Calculated properties

Formula, Symmetry, System, Method, Remark, Result, experiment
zinc-blende ZnS, -, -, HSE, -, computed Eg^dir 3.243 eV, "band gap 3.8 eV (sphalerite, p-type)"
GaY2BSb4, Pm, -, PET-MAD-S 1.6 (machine-learned potential), without LO-TO splitting, maximum zone-center phonon frequency (no LO-TO splitting) 526 cm⁻¹, -
Mg2SiGeO6, Cm, shear strain of +3.38% between the [010] and [100] directions, HSE06@PBE, -, computed Eg^dir 5.276 eV, -
Al6P5As, P3m1, -, GGA-PBEsol, -, directional harmonic mean hole mass ⟨1/mh*⟩⁻¹ 0.380 mₑ, -
GdLaRu4Si4, Cmmm, -0.5% (010) biaxial strain, r²SCAN, -, net spin moment 0.7 μB/atom, -
HfZrN2, P-6m2, +1.2% [0001] uniaxial strain, r²SCAN, -, average DOS within approximately ±0.2 eV of the Fermi level 0.277 states/eV per atom, -
InAl3N4, Cm, +3% axial strain along [010] at fixed cross-section, GGA-PBEsol, -, directional harmonic mean hole mass ⟨1/mh*⟩⁻¹ 1.329 mₑ; energy relative to the unstrained structure 9.807 meV atom⁻¹; uniaxial stress σ (positive in tension) 8.989 GPa, -
WPtS4, P2/m, -, PBE+D3(BJ), -, mean distance between the tungsten site and the 6 closest atoms 2.413 Å, -
Cu2AsCl, P3m1, -1% (0001) biaxial strain, MACE-MPA-0 (machine-learned potential), -, V/N 17 Å3/atom, -
BaPbP, P-6m2, -, GGA-PBEsol, -, ΔHf -0.6 eV atom⁻¹, -
BiS2, C2/m, "+1.6% uniaxial strain along [100], other dimensions held", GGA-PBEsol, -, computed Eg^dir 1.162 eV, -
FeCoSi4, R-3m, -1.2% biaxial strain in the (0001) plane, GGA-PBEsol, -, lattice strain Δd/d0 of the (0001) planes 1.409 %, -
cubic LAO, Pm-3m, at 6 GPa, HSE, -, computed energy gap 5.0 eV, LaAlO3 (perovskite) at ambient pressure: band gap 5.6 eV (d-state bandgap)
CaCu5-type LaCo5, -, -, rSCAN, -, average DOS within approximately ±0.2 eV of the Fermi level 1.312 states/eV per atom; spin polarization P close to the Fermi level -77.69 %; largest local spin magnetic moment μ_spin 1.770 μ_B, "ordered moment 1.6 μB (for Co, 293 K, time-of-flight neutron powder diffraction)"
Hf3Ni2Si3, Cmcm, -0.8% (010) biaxial strain, r²SCAN, -, a-axis length 3.790 Å; unit-cell parameter b 9.873 Å; c-axis lattice parameter 12.74 Å; theoretical density 10.27 g/cc; ⟨dNN⟩ 2.433 Å; shortest Ni–X distance (X in the first shell) 2.259 Å, "Hf3Ni2Si3 (Cmcm): a = 3.831, b = 9.862, c = 13.003 Å (diffraction, on the paper's own axes); unstrained Hf3Ni2Si3 (orthorhombic, Cmcm): density 9.97 g/cm³ (X-ray density, X-ray diffraction)"
orthorhombic silicon disulfide, -, -2.25% axial strain along [010] at fixed cross-section, PBE+D3(BJ), -, computed energy gap 2.6 eV, -
MgGeSn2N4, C2, shear strain of +4.5% between the [001] and [010] directions, PBE+D3, doubtful: the cell isn't fully relaxed, directional harmonic mean hole mass ⟨1/mh*⟩⁻¹ 0.815 mₑ; energy relative to the unstrained structure 3.405 meV atom⁻¹; shear component of the stress tensor 1.588 GPa, -
Ta6PtAl, P-4m2, on the lattice of Mo6PtAl, vdW-DF-C09, -, average DOS within approximately ±0.4 eV of the Fermi level 0.788 states/eV per atom, -
CsCuSnN2, P-4m2, -, GGA-PBEsol, doubtful, average DOS within approximately ±0.2 eV of the Fermi level 0.257 states/eV per atom, -
PtAgAu2, P2/m, -, GGA-PBEsol, -, mean distance between the silver site and the 12 closest atoms 2.852 Å, -
AlBN2, Amm2, -, rev-vdW-DF2, -, a-axis length 2.789 Å; unit-cell parameter b 6.117 Å; c-axis lattice parameter 4.992 Å; theoretical density 2.566 g/cc; ⟨dNN⟩ 1.537 Å, -
ZrMoSn2S4Se4, P3m1, -, rev-vdW-DF2, -, computed energy gap 0.0 eV, -
K3Ta2NbS9, P4/mmm, -, r²SCAN+D3(BJ)-ATM, -, ΔHf -1.2 eV atom⁻¹, -
SnSi4, Cm, -0.5% (010) biaxial strain, GLLB-SC, "doubtful: the k-points may have missed a band edge, or a crossing of bands", conduction-band effective mass 0.28 mₑ, -